orthorhombic NdCo₂Cd (Pmma) was studied in r2SCAN meta-GGA (remark: doubtful: it includes the strain energy of another functional's geometry), where its formation energy from the elements equals -0.11 eV atom⁻¹. Within MACE-MPA-0 (machine-learned potential), tetragonal PtPdFe₃ (I4mm) is found to have a formation energy from the elements of -0.09 eV atom⁻¹. Within DFT (PBEsol), trigonal ZnCd₅Se₂Te₄ (P3m1) is found to have a formation energy from the elements of -0.42 eV atom⁻¹. Within r2SCAN+D3(BJ)-ATM, CeSnO4 (P4/mmm) (1 + 1 superlattice) is found to have a formation energy from the elements of -2.56 eV atom⁻¹. rhombohedral ZnSnTe₂ (R3̄m) (superlattice with a 1 + 1 repeat) was studied in SCAN (remark: doubtful: it includes the strain energy of another functional's geometry), where its formation energy from the elements equals -0.16 eV atom⁻¹. orthorhombic LiAuSe (Cmcm) was studied in rSCAN (remark: doubtful: it includes the strain energy of another functional's geometry), where its formation energy from the elements equals -0.70 eV atom⁻¹. orthorhombic CaMgSn₂O₆ (Amm2) (superlattice with a 1 + 1 repeat) was studied in r2SCAN meta-GGA, where its formation energy from the elements equals -2.30 eV atom⁻¹. Within PET-MAD-S 1.6 (machine-learned potential), La4GeSi3 (Pmm2) is found to have a formation energy from the elements of -0.84 eV atom⁻¹. tetragonal NbW₂Al (P4/mmm) was studied in r2SCAN meta-GGA, where its formation energy from the elements equals 0.07 eV atom⁻¹. Experiment gives Nb6.5Ni6.5 (alloy, R-3m) a formation enthalpy of -293.8 kJ/mol (calorimetry). Within PET-OMat-S (machine-learned potential), orthorhombic NbNi (Pmma) is found to have a formation energy from the elements of -0.14 eV atom⁻¹. Within DFT (PBEsol), defect chalcopyrite mercury thiogallate (I4̄) is found to have a formation energy from the elements of -0.58 eV atom⁻¹. A 2D sheet of Ni₂AsSe₂ was studied in vdW-DF (remark: doubtful: it includes the strain energy of another functional's geometry), where its formation energy from the elements equals -0.05 eV atom⁻¹. Within DFT (PBEsol), RuCoCuGa (P4mm) is found to have a formation energy from the elements of 0.05 eV atom⁻¹. Within HSE06 hybrid DFT, triclinic ordered RbTe₀.₅Se₀.₅S₂ (P1) is found to have a formation energy from the elements of -0.53 eV atom⁻¹. tetragonal BaPdAgBi₂ (P4/nmm) was studied in TPSS (remark: doubtful: it includes the strain energy of another functional's geometry), where its formation energy from the elements equals -0.54 eV atom⁻¹. cubic UCo₄Sn (F4̄3m) was studied in DFT-LDA, where its formation energy from the elements equals -0.17 eV atom⁻¹. TaCoNiSi3 (R3m) was studied in SevenNet-l3i5 (machine-learned potential) (remark: doubtful: it relaxed to a cell whose proportions differ from the given one's by over 8%), where its formation energy from the elements equals -0.44 eV atom⁻¹. orthorhombic Cs₂PdBi₂ (Cmcm) was studied in r2SCAN meta-GGA, where its formation energy from the elements equals -0.51 eV atom⁻¹. Within RPA@r2SCAN, rhombohedral Sc₂GeTe (R3̄m) is found to have a formation energy from the elements of -1.12 eV atom⁻¹. Within r2SCAN+rVV10, cubic ZrMnCoPb (F4̄3m) (remark: not the ground state; doubtful: the cells may be in different spin or electronic states, so their differences needn't come from the stated change) is found to have a formation energy from the elements of 0.01 eV atom⁻¹. Within DFT (PBEsol), MgYCuAs2 (P3m1) is found to have a formation energy from the elements of -0.83 eV atom⁻¹. orthorhombic ordered MoAs₀.₅P₀.₅ (Pmm2) (superlattice with a 3 + 3 repeat) was studied in OFR2 (remark: doubtful: it includes the strain energy of another functional's geometry), where its formation energy from the elements equals -0.46 eV atom⁻¹. Within r2SCAN+SOC, monoclinic Pd₆CuAuIn₂ (C2) (superlattice with a 1 + 1 repeat) (remark: doubtful: it includes the strain energy of another functional's geometry) is found to have a formation energy from the elements of -0.38 eV atom⁻¹. Within r2SCAN meta-GGA, orthorhombic ordered HfV₂As₀.₅P₀.₅ (Amm2) (superlattice with a 1 + 1 repeat) is found to have a formation energy from the elements of -0.72 eV atom⁻¹.